Calculated properties

formula, symmetry, system, theory, remark, result, lab value
alpha-calcium, -, at a pressure of 4 GPa, DFT (PBE), -, mean density of states in a window of roughly ±0.2 eV centred on E_F 1.101 states/eV per atom, -
NaCl-type tin arsenide, -, -, DFT (PBEsol), -, V/N 23.3 Å³ per atom, -
Ga₂AlP₃, Cm, -, GFN1-xTB (tight binding), -, energy relative to the Cmc21 ordering with 44% unlike pairs -2.127 meV/atom, -
cubic Ba2BiTaO6, Fm-3m, "+1.6% biaxial strain in the (001) plane, other dimensions held", hybrid DFT (HSE06), -, calculated minimum direct band gap 3.818 eV, "Ba2BiTaO6 (R-3): band gap = 3.2 eV (film, 40 nm, optical absorption)"
CdSc2S4, P1, -, DFT (PBE), -, calculated band gap 2.18 eV, "CdSc2S4 (spinel, Fd-3m): band gap = 2.3 eV"
ordered ScIn₀.₅Ga₀.₅O₃, R3, "+3% strain along [11̄00], no Poisson relaxation", HSE03, -, calculated minimum direct band gap 4.427 eV, -
wurtzite magnesia, P6₃mc, biaxially strained by -3% in the (112̄0) plane, vdW-DF, -, V/N 12.2 Å³ per atom, "unstrained MgO (Fm-3m): volume = 9.35 Å³/atom (300 K, diffraction)"
Hf₂TiGeO₈, P2, +1.5% [001] uniaxial strain, GLLB-SC, -, calculated band gap 5.45 eV, -
bismuth(III) telluride (Bi₂Te₃), -, 2D form, DFT (PBE), -, conduction band minimum below the vacuum level 4.50 eV, -
ordered Pt₂Ge₀.₅Si₀.₅, Pmc2₁, -, SevenNet-l3i5 (machine-learned potential), -, V/N 15.5 Å³ per atom, -
Zn₃S₂Se, Cm, -, DFT (r2SCAN), -, calculated band gap 2.29 eV, -
Na₂YAuCl₆, Fm3̄m, at a pressure of 4 GPa, GLLB-SC, -, CBM effective mass 0.49 m_0, -
BeHgZn₂Te₄, C2, biaxially strained by +0.8% in the (001) plane, DFT (PBEsol), -, first-shell Hg bond distance (max.) 2.797 Å; perpendicular strain ε_⊥ along the (001) normal -0.591 %, -
CoCuGeSi, Pm, -0.8% uniaxial strain along [010], MACE-MPA-0 (machine-learned potential), -, strain energy E_s 0.119 meV/atom; uniaxial stress σ (positive in tension) -0.350 GPa, -
NaNbO3, R3c, -, PET-OMat-S+D3(BJ) (machine-learned potential), -, V/N 12.2 Å³ per atom, "volume = 11.93 Å³/atom (84 K, diffraction)"
beta-germanium(IV) nitride, -, -, PBE+D3(BJ), doubtful: it includes the strain energy of another functional's geometry, formation energy from the elements -0.08 eV/atom, Ge3N4 (phase not stated): formation enthalpy = -65.3 kJ/mol (298 K)